Simulation summary

PET-OMat-S (machine-learned potential) predicts that Sc3CoNi2 in P4/mmm has an average volume per atom of 16 Å3/atom.
In experiments on Ac2O3 (P-3m1) at ambient pressure, the volume is 18.16 Å³/atom (diffraction). HSE06 gives Ac2O3 (actinium oxide) in P-3m1, #164 (under an applied pressure of 8 GPa) an average volume per atom of 17 Å3/atom.
PBEsol gives Mg4SSe3 in Pm-3m (-1.6% uniaxial strain along [110]) an average volume per atom of 19 Å3/atom.
HSE06 gives VIr2Rh in P4/mmm, #123 ((110) biaxial strain, ε = -1%) an average volume per atom of 13 Å3/atom.
MACE-MPA-0 (machine-learned potential) gives Zr3IrAu2Zn3 in P-62m, #189 an average volume per atom of 18 Å3/atom.
r2SCAN-L predicts that BaPt4Cd in F-43m, #216 ((001) biaxial strain, ε = -1%) has an average volume per atom of 20 Å3/atom.
LDA predicts that RbNaAsH in P3m1, #156 has an average volume per atom of 24 Å3/atom.
r²SCAN predicts that Ca4PBiBr2 in P2/m, #10 has an average volume per atom of 30 Å3/atom.
HSE06 predicts that ZnTlAs3O6 in R3, #146 has an average volume per atom of 18 Å3/atom.
PBEsol predicts that V3Ru in Pm-3n, #223 has an average volume per atom of 13 Å3/atom.
rVV10 gives AgGeSeS2 in C2/m, #12 an average volume per atom of 24 Å3/atom.
r2SCAN+D4 predicts that inverse perovskite La3InO (uniaxial [110] strain of +0.75%) has an average volume per atom of 26 Å3/atom.
HSE12s predicts that MgLuCu3Ag in R3m has an average volume per atom of 17 Å3/atom.
PBEsol gives SrYAl4 in F-43m, #216 ((110) biaxial strain, ε = -0.5%) an average volume per atom of 21 Å3/atom.
SevenNet-0 (machine-learned potential) predicts that MgCN2 (magnesium cyanamide) in R-3m, #166 ((11-20) biaxial strain, ε = -0.5%) has an average volume per atom of 11 Å3/atom.
r²SCAN predicts that MgSn2O5 in Cmcm has an average volume per atom of 13 Å3/atom.